Simulation summary

DFT (LDA) gives MgHfPdIn in F-43m a DOS within ~0.2 eV of EF of 0.403 states/eV per atom.
HISS gives Ni2AuIn3 in No. 65 a DOS within ~0.2 eV of EF of 0.346 states/eV per atom.
HSE12s+SOC predicts that Ti4C2AsSe in No. 187 has a DOS within ~0.2 eV of EF of 0.310 states/eV per atom.
DFT-PBEsol gives HfTi2Zn3 in No. 164 a DOS within ~0.2 eV of EF of 0.372 states/eV per atom, a shear modulus (VRH average) of 54.07 GPa, a VRH Young's modulus of 142.1 GPa, a single-crystal elastic constant C11 of 233.1 GPa, a single-crystal elastic constant C12 of 86.06 GPa and a single-crystal elastic constant C13 of 61.88 GPa.
DFT-r2SCAN gives Ag3ZnIn2 in P4/mmm a DOS within ~0.2 eV of EF of 0.271 states/eV per atom, a direction-averaged Drude plasma frequency of 7.866 eV, an ab-plane unscreened plasma frequency of 8.226 eV, a ħω_p,c of 7.090 eV, an orientation-averaged ρλ product of 10.66 10⁻¹⁶ Ω m² and a ρλ figure of merit for basal-plane transport of 9.980 10⁻¹⁶ Ω m².
DFT-HSE06 gives Fe3Ag3O4 in R-3m (remark: not the ground state) a DOS within ~0.2 eV of EF of 0.157 states/eV per atom, a spin polarization around the Fermi energy of -100 % and a largest single-site spin moment (m_max) of 3.213 μ_B.
DFT-PBEsol predicts that NiAlP in No. 216 has a DOS within ~0.2 eV of EF of 0.185 states/eV per atom, a mean magnitude of the group velocity on the Fermi surface of 4.911 10⁵ m/s, a shear modulus (VRH average) of 49.82 GPa, a VRH Young's modulus of 134.3 GPa, a single-crystal elastic constant C11 of 182.4 GPa and a single-crystal elastic constant C12 of 129.8 GPa.
optB88-vdW predicts that Y3LuCo4 in No. 8 (at p = 2.5 GPa) has a DOS within ~0.2 eV of EF of 0.981 states/eV per atom.
DFT-r2SCAN gives Sc2Rh3Ge in No. 166 a DOS within ~0.2 eV of EF of 0.601 states/eV per atom, a direction-averaged Drude plasma frequency of 4.321 eV, an ab-plane unscreened plasma frequency of 3.149 eV, a ħω_p,c of 6.015 eV, an orientation-averaged ρλ product of 11.69 10⁻¹⁶ Ω m² and a ρλ figure of merit for basal-plane transport of 20.14 10⁻¹⁶ Ω m².
Experiment gives CoPt (P4/mmm) an ordered moment of 1.7 μB (powder, for Co, neutron diffraction). DFT (LDA) predicts that CoPt in No. 51 has a DOS within ~0.2 eV of EF of 1.077 states/eV per atom, a mean magnitude of the group velocity on the Fermi surface of 3.111 10⁵ m/s, a spin polarization around the Fermi energy of -55.17 % and a largest single-site spin moment (m_max) of 1.742 μ_B.
SCAN gives B8 AlAs a DOS within ~0.2 eV of EF of 0.163 states/eV per atom, a mean magnitude of the group velocity on the Fermi surface of 7.405 10⁵ m/s and a relative energy vs. the sphalerite-type polymorph of 303.9 meV atom⁻¹.
optB88-vdW gives Cu2GeS3 in No. 44 (ε_[001] = +1.2%, uniaxial) a DOS within ~0.2 eV of EF of 0.082 states/eV per atom.
HSEsol predicts that NiCuSb2 in No. 164 (-1% equibiaxial strain in (11-20)) has a DOS within ~0.2 eV of EF of 0.267 states/eV per atom, a mean magnitude of the group velocity on the Fermi surface of 9.636 10⁵ m/s, an energy relative to the unstrained structure of 2.087 meV atom⁻¹ and an average in-plane stress (σxx + σyy)/2 (tensile > 0) of -1.905 GPa.
DFT-r2SCAN predicts that HfRuRhGa in No. 216 (+4.5% (001) biaxial strain, out-of-plane dimension fixed) has a DOS within ~0.2 eV of EF of 0.139 states/eV per atom, an energy relative to the unstrained structure of 84.92 meV atom⁻¹ and an average in-plane stress (σxx + σyy)/2 (tensile > 0) of 17.98 GPa.
BLYP predicts that Pd2In3 in No. 164 has a DOS within ~0.2 eV of EF of 0.307 states/eV per atom.
r2SCAN+SOC gives SrLaAg2Si2 in No. 164 a DOS within ~0.2 eV of EF of 0.416 states/eV per atom.